Computed values

1. F4 Fe1 (Cmmm, no. 65): r2SCAN+rVV10 (remark: not the ground state; doubtful: two programs disagree under rVV10) volume 12.0 Å^3/atom
2. ordered W0.8Mo0.2 (P-1, no. 2): HSEsol+SOC volume 15.5 Å^3/atom
3. Al1 B3 N4 (P-4m2, no. 115): PBEsol volume 6.9 Å^3/atom
4. Al4 Nb1 Sc1 (F-43m, no. 216): optB88-vdW volume 16.8 Å^3/atom
5. Ge3 Rh1 Sr1 (I4mm, no. 107): HSE06 volume 20.0 Å^3/atom
6. Mg6CuAl (Amm2): LDA volume 18.8 Å^3/atom
7. Li3LaBi2 (P-3m1): PBEsol volume 23.7 Å^3/atom [measured: volume 24.06 Å³/atom (200 K, diffraction)]
8. Bi2P2Te4IBr3 (Cm): PET-OMat-S+D3(BJ) (machine-learned potential) volume 31.3 Å^3/atom